DFT results

NaCl-type GaN
functional: DFT-PBE
mass density: 7.143 g/cm3
mean nearest-neighbour (NN) spacing: 2.135 angstrom
a-axis lattice constant: 4.270 angstrom
min. NN distance for Ga: 2.135 angstrom
observed: GaN (P63mc): density = 6.1 g/cm³ (298 K)

hexagonal close-packed Nb
functional: DFT-r2SCAN
mass density: 8.337 g/cm3
mean nearest-neighbour (NN) spacing: 2.859 angstrom
a-axis lattice constant: 2.859 angstrom
unit-cell parameter c: 5.228 angstrom
mean bond length between the Nb site and its 12 nearest neighbours: 2.975 angstrom
observed: Nb (bc cubic, Im-3m): density = 8.57 g/cm³ (293 K)

Fe$_2$RhNi (P4/mmm)
functional: DFT-PBE
mass density: 9.044 g/cm3
mean nearest-neighbour (NN) spacing: 2.522 angstrom
a-axis lattice constant: 3.019 angstrom
unit-cell parameter c: 11.01 angstrom
mean bond length between the Rh site and its 14 nearest neighbours: 2.762 angstrom

SrAgSH (P4/nmm)
functional: DFT-r2SCAN
mass density: 5.096 g/cm3
mean nearest-neighbour (NN) spacing: 2.582 angstrom
a-axis lattice constant: 4.068 angstrom
unit-cell parameter c: 8.998 angstrom
mean bond length between the H site and its 4 nearest neighbours: 2.474 angstrom

Ge$_3$C (P-4m2)
functional: DFT-PBEsol
mass density: 5.653 g/cm3
mean nearest-neighbour (NN) spacing: 2.191 angstrom
a-axis lattice constant: 3.622 angstrom
unit-cell parameter c: 10.30 angstrom
mean bond length between the C site and its 4 nearest neighbours: 2.090 angstrom

PtCrSTe (R3m)
functional: rev-vdW-DF2
mass density: 7.667 g/cm3
mean nearest-neighbour (NN) spacing: 2.353 angstrom
a-axis lattice constant: 3.980 angstrom
unit-cell parameter c: 19.27 angstrom
mean bond length between the Cr site and its 7 nearest neighbours: 2.624 angstrom

FeSnF$_4$ (Cmmm)
functional: DFT-PBE
mass density: 4.359 g/cm3
mean nearest-neighbour (NN) spacing: 2.121 angstrom
a-axis lattice constant: 7.305 angstrom
lattice parameter b: 7.387 angstrom
unit-cell parameter c: 3.538 angstrom
mean bond length between the Sn site and its 6 nearest neighbours: 2.425 angstrom

1T-NbS2 (P-3m1)
functional: rVV10
mass density: 4.378 g/cm3
mean nearest-neighbour (NN) spacing: 2.505 angstrom
a-axis lattice constant: 3.409 angstrom
unit-cell parameter c: 5.917 angstrom
mean bond length between the Nb site and its 6 nearest neighbours: 2.505 angstrom
observed: NbS2 (P-3m1): a = 3.42, c = 5.938 Å (film, 293 K, synchrotron powder XRD); NbS2 (R3m): density = 4.54 g/cm³

NiCu$_2$Al$_6$ (P-3m1)
functional: DFT-PBEsol
mass density: 4.143 g/cm3
mean nearest-neighbour (NN) spacing: 2.440 angstrom
a-axis lattice constant: 4.026 angstrom
unit-cell parameter c: 9.926 angstrom
mean bond length between the Ni site and its 8 nearest neighbours: 2.436 angstrom

Cd2STe (P3m1)
functional: DFT-r2SCAN
mass density: 5.288 g/cm3
mean nearest-neighbour (NN) spacing: 2.647 angstrom
a-axis lattice constant: 4.406 angstrom
unit-cell parameter c: 14.37 angstrom
mean bond length between the Cd site and its 4 nearest neighbours: 2.703 angstrom

CaHfO$_2$S (P4/mmm)
functional: DFT-PBEsol
mass density: 5.588 g/cm3
mean nearest-neighbour (NN) spacing: 2.302 angstrom
a-axis lattice constant: 4.063 angstrom
unit-cell parameter c: 5.088 angstrom
mean bond length between the Ca site and its 12 nearest neighbours: 3.128 angstrom

LaLuIn$_2$O$_6$ (R32)
functional: DFT-PBEsol
mass density: 7.907 g/cm3
mean nearest-neighbour (NN) spacing: 2.148 angstrom
a-axis lattice constant: 5.793 angstrom
unit-cell parameter c: 13.86 angstrom
mean bond length between the Lu site and its 3 nearest neighbours: 2.135 angstrom